First-principles data

[PBE] tetragonal Co₄Zr₄Si₇ (space group I4/mmm): volume per atom = 14.2 Å3/atom
[PET-OMAD-S (machine-learned potential)] monoclinic Ti₄Mo₄C₅ (space group Cm) (remark: without LO-TO splitting): highest optical phonon frequency at Γ = 753 cm-1
[PET-OMAD-S (machine-learned potential)] monoclinic NbW₃CN₃ (space group Cm): volume per atom = 12.2 Å3/atom
[PBEsol] tetragonal ordered CdSe₀.₂Te₀.₈ (space group I4/mmm): theoretical band gap = 0.00 eV [lab value: CdSe0.2Te0.8 (alloy, F-43m): band gap = 1.43 eV (photoluminescence)]
[EAM (force field)] rhombohedral Ti₂TaWCo₈ (space group R3m): G_H = 72.57 GPa, Young's modulus (Voigt–Reuss–Hill average) = 192.4 GPa, elastic stiffness coefficient c11 = 287.3 GPa, elastic stiffness coefficient c12 = 135.6 GPa, elastic stiffness coefficient c13 = 128.5 GPa, elastic stiffness coefficient c33 = 298.4 GPa
[LDA] MoOs2Al (space group Fm-3m): density ρ = 15.03 g cm⁻³, average nearest-neighbor distance = 2.624 Å, lattice parameter a = 6.060 Å, mean bond length between the Os site and its 8 nearest neighbours = 2.624 Å
[revPBE+D3(BJ)] tetragonal ordered Ge₀.₅Si₀.₅O₂ (space group I4₁md), +0.5% [110] uniaxial strain: reciprocal of the direction-averaged inverse hole effective mass = 1.348 m₀
[WC] W: K_0 = 321 GPa [lab value: bulk modulus = 323.2 GPa (300 K)]
[r²SCAN] monoclinic Mg₃SiGe₂N₆ (space group C2/m): theoretical band gap = 3.47 eV
[AM05] B1 ZrC: volume per atom = 12.7 Å3/atom [lab value: volume = 12.98 Å³/atom (298 K, diffraction)]
[LDA] monoclinic WMo₂N₃ (space group C2/m): DOS near E_F (about ±0.4 eV) = 0.466 states/eV per atom
[HSE06] BiSb₃S₃Te₃, sheet: theoretical band gap = 1.15 eV
[PBE] hexagonal K₂Zn₃N₂Te (space group P6/mmm): theoretical band gap = 0.96 eV
[PBE] trigonal Cd₆S₃Se₂Te (space group P3m1): volume per atom = 28.7 Å3/atom
[PBE] gray antimony (Sb): volume per atom = 31.9 Å3/atom [lab value: volume = 30.14 Å³/atom (diffraction)]
[PBE] Ti (space group Fm-3m): DOS near E_F (about ±0.2 eV) = 1.729 states/eV per atom, average v_F = 3.366 10⁵ m/s, G_H = 37.05 GPa, Young's modulus (Voigt–Reuss–Hill average) = 99.68 GPa, elastic stiffness coefficient c11 = 132.1 GPa, elastic stiffness coefficient c12 = 95.07 GPa [lab value: Ti (P63/mmc): Young's modulus = 120 GPa (polycrystal, 99.4 wt.% purity); Ti (α, P63/mmc): shear modulus = 42 GPa (300 K)]